Calculated properties

Task: estimate the DFT (PBE) result for Mg3 S4 Zn1 (Cm, monoclinic).
Answer: formation energy -1.26 eV atom⁻¹

Task: estimate the PW91 result for body-centered cubic Li.
Answer: average volume per atom 19.9 A^3/atom
Measurements on it find a volume of 21.05 Å³/atom (20 K, diffraction).

Task: estimate the PET-OMAD-S (machine-learned potential) result for Al1 In1 O3 (P6_3/mmc, hexagonal) (biaxial ε∥ = +1.5%, (0001) plane).
Answer: average volume per atom 11.1 A^3/atom

Q: What does DFT (PBE) give for Fe3 Mn2 Ni5 (P2/m, monoclinic) (biaxial ε∥ = -3%, (001) plane)?
A: The average volume per atom is 11.2 A^3/atom.

Q: What does HSE06 hybrid DFT give for hexagonal-diamond Ge (P6_3/mmc, hexagonal)?
A: The calculated bandgap energy is 0.29 eV.

Task: estimate the DFT (PBEsol) result for L10 TiGa (biaxial ε∥ = +1.6%, (001) plane) (remark: without LO-TO splitting).
Answer: maximum zone-center phonon frequency (no LO-TO splitting) 268 cm-1

Q: What does DFT (PBE) give for Co4 In7 Tb3 (C2/m, monoclinic)?
A: The lattice parameter a is 15.84 Å, the b-axis length is 4.544 Å, the lattice constant c is 10.42 Å and the angle β between the conventional lattice vectors a and c is 129.4 degrees.

Task: estimate the PBE+rVV10L result for Pb2TiVO6 (P4/mmm) (remark: doubtful: it includes the strain energy of another functional's geometry).
Answer: formation energy -2.15 eV atom⁻¹

Task: estimate the rev-vdW-DF2 result for Se1 Te1 W1 (P6_3mc, hexagonal) (biaxial ε∥ = +0.75%, (0001) plane).
Answer: calculated minimum direct band gap 1.290 eV

Q: What does r2SCAN meta-GGA give for Al4 As3 Sb1 (P-43m, cubic)?
A: The C44 is 52.86 GPa, the νH is 0.254, the HV (empirical estimate) is 6.222 GPa, the longitudinal sound velocity vl (polycrystalline) is 5.690 km s⁻¹, the polycrystalline shear wave velocity is 3.268 km s⁻¹ and the Debye temperature from elastic constants is 372.3 K.

Task: estimate the vdW-DF-C09 result for Se2 Te2 V1 W1 (P-6m2, hexagonal).
Answer: average volume per atom 22.2 A^3/atom

Task: estimate the DFT-LDA result for IrRhCo2 (R-3m) (remark: doubtful: it includes the strain energy of another functional's geometry).
Answer: formation energy 0.13 eV atom⁻¹

Q: What does DFT-LDA give for α-GeTe (R3m) (+2% biaxial strain in the (0001) plane)?
A: The calculated bandgap energy is 0.39 eV.
In experiments on unstrained GeTe (R3m), the optical gap is 0.5 eV.

Task: estimate the revPBE result for a freestanding sheet of Cl2 In1 Te2 Y1 (remark: doubtful).
Answer: ionisation energy 5.74 eV

Q: What does r2SCAN meta-GGA give for monoclinic LaTaO4 (P21/c) (+1% uniaxial strain along [010], other dimensions held)?
A: The mean NN distance is 2.035 Å, the shortest O–neighbor distance in the first coordination shell is 1.924 Å and the maximum first-shell bond length around oxygen is 2.055 Å.

Q: What does DFT-LDA give for Co1 Ni1 Si4 (P4/mmm, tetragonal) (biaxial ε∥ = -1%, (001) plane)?
A: The calculated bandgap energy is 0.00 eV.

Task: estimate the optB88-vdW result for C3 Ge3 Si4 Ta2 (P3m1, trigonal).
Answer: DOS near EF (about ±0.4 eV) 0.371 states/eV per atom

Q: What does DFT (PBEsol) give for Fe6 Ge2 Si3 Sn1 (P3m1, trigonal) (uniaxially strained by +2.4% along [0001])?
A: The lattice parameter a is 4.959 Å, the lattice constant c is 7.738 Å, the crystal density is 6.886 g/cm^3, the mean NN distance is 2.404 Å, the shortest Fe–neighbor distance in the first coordination shell is 2.376 Å and the maximum first-shell bond length around iron is 2.497 Å.

Q: What does optB88-vdW give for S4 Ta1 W1 (P-6m2, hexagonal) (biaxial ε∥ = +0.5%, (0001) plane)?
A: The average volume per atom is 19.3 A^3/atom.

Q: What does r2SCAN meta-GGA give for Gd1 Ge2 V2 (I4/mmm, tetragonal)?
A: The net magnetization is 1.39 μB/atom.

Q: What does r2SCAN meta-GGA give for gamma-CuBr (F-43m, cubic) ((001)-plane biaxial strain: +3%, cell clamped out of plane)?
A: The calculated bandgap energy is 0.73 eV.
As measured, unstrained CuBr (zinc blende, F-43m) has a band gap of 3.05 eV (298 K).

Task: estimate the PBE+D3(BJ) result for AgLi7O4 (R-3m).
Answer: calculated minimum direct band gap 2.613 eV

Q: What does rev-vdW-DF2 give for Ge2InGaTe5 (P3m1) (-1% biaxial strain in the (0001) plane)?
A: The lattice parameter a is 4.159 Å, the lattice constant c is 16.80 Å, the crystal density is 6.385 g/cm^3, the mean NN distance is 2.878 Å, the shortest Ge–neighbor distance in the first coordination shell is 2.898 Å and the maximum first-shell bond length around germanium is 3.017 Å.

Q: What does rev-vdW-DF2 give for TaPbSe2 (P-6m2)?
A: The average volume per atom is 25.0 A^3/atom.
Experimentally, TaPbSe2 (P-6m2) has a volume of 23.96 Å³/atom (diffraction).

Task: estimate the PET-OMAD-S (machine-learned potential) result for B1 I1 N2 Sr2 (R-3m, rhombohedral).
Answer: formation energy -1.38 eV atom⁻¹

Task: estimate the WC result for a freestanding sheet of Cd2 S1 Se1.
Answer: softest optical mode frequency at q = 0 (negative if unstable) 53.95 cm-1

Task: estimate the SevenNet-0 (machine-learned potential) result for Cd2 Se1 Te1 (P3m1, trigonal).
Answer: shear modulus (VRH average) 9.21 GPa, Hill-averaged Young's modulus 25.48 GPa, C11 45.98 GPa, C12 30.90 GPa, C13 28.71 GPa and C33 59.23 GPa

Q: What does r2SCAN meta-GGA give for Cr2 O2 Se2 Zn1 (Cm, monoclinic) (ferromagnetic)?
A: The highest spin magnetic moment among all atomic sites is 3.064 μB.

Q: What does PET-OMat-S (machine-learned potential) give for CoRuSi2 (P4mm) (remark: without LO-TO splitting)?
A: The maximum zone-center phonon frequency (no LO-TO splitting) is 409 cm-1.

Q: What does rVV10 give for C3 Hf1 Ta1 V1 (P-3m1, trigonal) (uniaxial ε_[0001] = +1.6%, ε⊥ = 0)?
A: The DOS near EF (about ±0.4 eV) is 0.360 states/eV per atom.

Task: estimate the HSE06@PBE result for Hf1 Se4 Zr1 (Pc, monoclinic) (biaxial ε∥ = -2%, (010) plane).
Answer: calculated bandgap energy 1.40 eV

Q: What does r2SCAN meta-GGA give for gamma-TiCu (P4/nmm, tetragonal) (under 12 GPa)?
A: The average volume per atom is 13.2 A^3/atom.
When TiCu (P4/nmm) at ambient pressure is measured, the volume is 14.22 Å³/atom (diffraction).